Computed values

| crystal | space group | case | functional | computed VBM–CBM gap [eV] | experiment |
|---|---|---|---|---|---|
| K | Im-3m | - | SCAN | 0.0 | band gap = 0 eV (a metal, no gap) |
| trigonal AlB₂N₂P | P3m1 | - | HSE03 | 0.6 | - |
| wurtzite ZnSe | P63mc | - | PBE0@PBE | 3.2 | band gap = 2.8 eV (wurtzite, 300 K, direct) |
| hexagonal H₂CdO₂ | - | - | r²SCAN0 | 4.3 | H2CdO2 (P-3m1): band gap = 4.45 eV (nanostructure, 40 nm, optical absorption) |
| AuCu3-type YPt₃ | - | biaxial ε_∥ = -1%, (001) plane | DFT (PBEsol) | 0.0 | - |
| antifluorite K₂S | - | +1% uniaxial deformation along [111] | GW (G0W0@LDA) | 4.1 | - |
| rock-salt SrTe | Fm-3m | - | DFT-LDA | 1.7 | smallest direct gap = 3.6 eV (optical spectroscopy) |
| Al3GaP4 | P-43m | - | HSE06 hybrid DFT | 2.3 | - |
| hexagonal lead sulfide (PbS) | P6₃/mmc | - | HSE06@PBE | 1.9 | PbS (cubic, Fm-3m): band gap = 0.41 eV (298 K) |
| delafossite CuAlO₂ | R-3m | - | DFT (PBEsol) | 1.9 | - |
| KTaO3 | Pm-3m | -2.4% biaxial strain in the (001) plane | r2SCAN meta-GGA | 2.6 | KTaO3 (Pm-3m): band gap = 3.5 eV (n-type) |
| zinc-blende GaP | F-43m | biaxial ε_∥ = -1%, (001) plane | GW (G0W0@PBEsol) | 1.9 | unstrained GaP (sphalerite, F-43m): band gap = 2.24 eV (298 K) |
| rhombohedral ZrSiC₂ | R3m | +0.75% uniaxial deformation along [0001] | DFT (PBEsol) | 0.9 | - |
| rock-salt MgSe | Fm-3m | +3% uniaxial strain along [110] | GW (G0W0@PBEsol) | 2.5 | unstrained MgSe (zinc blende, F-43m): band gap = 4.05 eV (300 K) |
| tetragonal Ag₂BC₂ | I4/mmm | at the lattice parameters of Sc₂BC₂ | DFT (PBEsol) | 0.0 | - |
| wurtzite AlN | - | biaxial ε_∥ = -2.25%, (0001) plane | PW91 | 4.6 | unstrained AlN (2H, P63mc): band gap = 6.2 eV (300 K) |
| tetragonal scandium indium nitride (ScInN₂) | I-42d | - | DFT-LDA | 1.9 | - |
| AlInP2 | P-4m2 | - | GW (G0W0@PBE) | 2.1 | In0.5Al0.5P (zincblende random alloy, F-43m): smallest direct gap = 2.6 eV (film, low-temperature optical absorption) |
| monoclinic magnesium zinc selenide (MgZnSe₂) | Cm | - | PBE+D3 | 2.0 | - |
| antifluorite Rb₂S | - | - | HSE06 hybrid DFT | 3.0 | - |
| trigonal cadmium magnesium selenide (CdMgSe₂) | P3m1 | - | HSE06@PBE | 2.3 | - |
| sphalerite-type CdTe | - | - | B3PW91 | 1.9 | band gap = 1.56 eV (0 K) |
| tetragonal Al₃P₂Sb | I-4m2 | - | GW (G0W0@PBE) | 1.7 | - |
| CuAu-ordered GaAlAs₂ | P-4m2 | -0.8% uniaxial deformation along [001] | DFT (PBEsol) | 1.0 | - |
| phase III KNO₃ | - | under 4 GPa | HSE06@PBE | 5.1 | - |
| cubic Li₄ClF₃ | Pm-3m | - | LAK | 8.8 | - |
| LiGaO2 | I41/amd | - | HSE06 hybrid DFT | 5.2 | LiGaO2 (Pna21): band gap = 5.2 eV |
| zinc-blende ZnS | F-43m | -1.5% uniaxial deformation along [111] | DFT (PBEsol) | 2.0 | unstrained ZnS (β, zincblende, F-43m): band gap = 3.84 eV |
| rutile SnO₂ | P4₂/mnm | biaxial ε_∥ = +3%, (001) plane | HSE06@PBE | 2.4 | unstrained SnO2 (rutile, P42/mnm): band gap = 3.7 eV |
| MoTi2N3 | I4/mmm | - | r2SCAN meta-GGA | 0.0 | - |
| cubic BAs | - | biaxial ε_∥ = -1.6%, (111) plane | GW (G0W0@PBE) | 1.7 | unstrained BAs (zincblende, F-43m): band gap = 1.83 eV (single crystal, UV-Vis transmission) |
| rhombohedral Ti₂CO | R-3m | at the lattice parameters of Ti₂CN | DFT (PBEsol) | 0.0 | - |